{"compound": "CuCd", "space_group": "Pm-3m", "method": "LDA", "remark": "doubtful", "mean Fermi velocity [10⁵ m/s]": 13.64}
{"compound": "ordered Ga0.2Al0.8P", "space_group": "R3m", "method": "HSE06", "calculated band gap [eV]": 2.22}
{"compound": "MgCd2S2Se", "space_group": "P3m1", "system": "under 2 GPa pressure", "method": "HSE06@PBE", "calculated band gap [eV]": 1.91}
{"compound": "Zr3MnO8", "space_group": "Fmm2", "method": "PBE+U", "energy of formation [eV/atom]": -3.31}
{"compound": "PbTl2GeTe2", "system": "sheet, +1.2% uniaxial strain along a shortest lattice vector", "method": "PBEsol", "calculated band gap [eV]": 0.00}
{"compound": "Mo2S2TeSe", "space_group": "P3m1", "system": "+1% uniaxial strain parallel to [11-20]", "method": "rev-vdW-DF2", "mean transverse strain [%]": -0.180}
{"compound": "alpha-AlH3", "system": "under 4.5 GPa pressure", "method": "PBE", "calculated smallest direct gap [eV]": 2.985, "observed": "AlH3 (R-3c) at ambient pressure: optical gap = 3.72 eV (powder, UV-vis diffuse reflectance absorption edge)"}
{"compound": "GeHfCSn", "space_group": "R3m", "method": "PBEsol", "remark": "doubtful: it includes the strain energy of another functional's geometry", "energy of formation [eV/atom]": 0.22}
{"compound": "Ca2TiPtO6", "space_group": "C2/m", "method": "MACE-MPA-0+D3(BJ) (machine-learned potential)", "energy of formation [eV/atom]": -2.56}
{"compound": "EuAg5", "space_group": "P6/mmm", "system": "-0.5% biaxial strain parallel to (0001)", "method": "PET-OMat-S (machine-learned potential)", "volume [Å³/atom]": 21.8, "observed": "unstrained EuAg5 (P6/mmm): volume = 21.17 Å³/atom (diffraction)"}
{"compound": "SbBN2", "space_group": "P-3m1", "system": "uniaxial strain ∥ [0001]: +4.5%, transverse dimensions constant", "method": "rev-vdW-DF2", "hole mass (harmonic mean over directions) [m_e]": 0.586, "energy relative to the unstrained cell [meV/atom]": 1.808, "uniaxial stress, positive in tension [GPa]": 0.954}
{"compound": "TaMoN2", "space_group": "P-3m1", "system": "-0.8% biaxial strain parallel to (10-10)", "method": "BLYP", "density of states within about 0.2 eV of the Fermi level [states/eV per atom]": 0.428, "mean Fermi velocity [10⁵ m/s]": 5.677, "energy relative to the unstrained cell [meV/atom]": 2.861, "mean in-plane stress, positive in tension [GPa]": -5.069}
{"compound": "CdHg2ZnS4", "space_group": "Cm", "method": "PBE", "lattice constant a [Å]": 13.71, "lattice constant b [Å]": 4.112, "lattice constant c [Å]": 7.162, "density [g/cm³]": 5.903, "mean distance to the nearest neighbour [Å]": 2.468, "β of the conventional cell [°]": 99.70}
{"compound": "ZrPtSi", "space_group": "F-43m", "method": "GW (G0W0@PBE)", "calculated band gap [eV]": 1.70}
{"compound": "GaS", "system": "sheet", "method": "PW91", "ionization energy [eV]": 6.32}
{"compound": "hcp Ta", "method": "PBEsol", "density [g/cm³]": 16.57, "mean distance to the nearest neighbour [Å]": 2.870, "lattice constant a [Å]": 2.870, "lattice constant c [Å]": 5.086, "mean distance from the Ta site to its 12 nearest neighbours [Å]": 2.952, "observed": "Ta (Im-3m): density = 16600 kg/m³ (at STP)"}